We ran DFT (PBEsol) on Sn2ZrPbO6 [P4/mmm] and found that its directional harmonic mean hole mass ⟨1/mh*⟩⁻¹ is 0.458 m_0. We ran DFT (r2SCAN) on Ni4AgCuSn2 [Pm] (+1.5% shear strain between [001] and [010]) and found that its electronic DOS in a window of about ±0.2 eV centered on the Fermi energy is 0.570 states/eV per atom. As measured, Cu2O (Pn-3m) has a highest zone-centre phonon of 605 cm⁻¹ (cuprite, single crystal, infrared reflectance with Kramers-Kronig transformation). When Cu2O [Pn-3m] is calculated with DFT (PBE) (remark: without LO-TO splitting), the top zone-centre optical mode is 609 cm-1. When Au₂ClI [No. 166] is calculated with DFT-LDA, the V/N is 22.3 A^3/atom.